First-principles data

compound & space group & method & atomic volume [Å3/atom] & measured \\
\hline
cubic Cr$_{2}$O$_{12}$Si$_{3}$Sr$_{3}$ & Ia-3d & r²SCAN+U & 11.7 & - \\
tetragonal Al$_{2}$AuCuTe$_{4}$ & I-42m & r2SCAN & 28.6 & - \\
cubic Mg$_{4}$O$_{3}$Sc$_{4}$ & F-43m & r²SCAN+rVV10 & 19.4 & - \\
triclinic NiO$_{3}$V & P-1 & r²SCAN+U & 9.8 & - \\
KNaCaSiS4 & I212121 & HSE06 & 23.3 & - \\
MgZr6S8 & Fm-3m & r2SCAN & 18.8 & - \\
monoclinic lithium metagallate & Cm & HSE06 & 10.7 & LiGaO2 (Pna21): volume = 10.75 Å³/atom (diffraction) \\
trigonal In$_{7}$Mg$_{4}$N$_{18}$Sn$_{4}$Y$_{3}$ & P3 & r2SCAN & 14.9 & - \\
monoclinic ordered ZnI$_{2.5}$Cl$_{0.5}$ & P2$_{1}$/m & r²SCANh & 39.1 & - \\
orthorhombic trifluorosulfonium tetrafluoroborate & Pnma & r2SCAN & 13.3 & volume = 13.77 Å³/atom (diffraction) \\
monoclinic C$_{2}$NO$_{2}$Sc$_{6}$ & C2/m & PBEsol & 12.7 & - \\
trigonal Al$_{3}$HO$_{6}$Pt$_{2}$ & P-3m1 & r²SCAN+D4 & 9.4 & - \\
tetragonal ordered Na$_{0.5}$Li$_{2.5}$P & P4/mmm & r²SCAN+rVV10 & 14.0 & - \\
trigonal Ge$_{2}$N$_{9}$Ti$_{6}$ & P-3m1 & r2SCAN & 10.4 & - \\
In4S3 & Pnnm & r2SCAN & 26.1 & - \\
tetragonal Ac$_{3}$H$_{4}$N$_{3}$Sr$_{2}$ & I4/mmm & r2SCAN & 18.4 & - \\